DFT results

zinc-blende indium antimonide (#216) by PET-OMAD-S (machine-learned potential) -> arithmetic mean of the Voigt and Reuss shear moduli 23.43 GPa, VRH-averaged elastic modulus E 60.56 GPa, second-order elastic constant C11 69.50 GPa, second-order elastic constant C12 38.18 GPa, second-order elastic constant C44 30.70 GPa, ν (Hill average) 0.292; vs measured: shear modulus 24.2 GPa (zincblende, isotropic polycrystal average), Young's modulus 61.9 GPa (zincblende, isotropic polycrystal average), C11 66.7 GPa (cubic, single crystal), C12 36.7 GPa (ZnS type, single crystal, adiabatic), C44 30.2 GPa (ZnS type, single crystal, adiabatic), Poisson's ratio 0.298 (isotropic average of measured elastic constants)
NiCu8Sb3 (nickel copper antimonide) (#119), uniaxially strained by +1% along [001] by GGA-PBEsol -> avg. transverse strain εT -0.342 %